[r2SCAN] monoclinic ZrO2 in P21/c: bulk modulus under hydrostatic pressure = 176 GPa, ω_max(Γ) without LO-TO splitting = 748 cm⁻¹ [experimental value: highest zone-centre phonon 753 cm⁻¹ (monoclinic, powder, Raman spectroscopy)]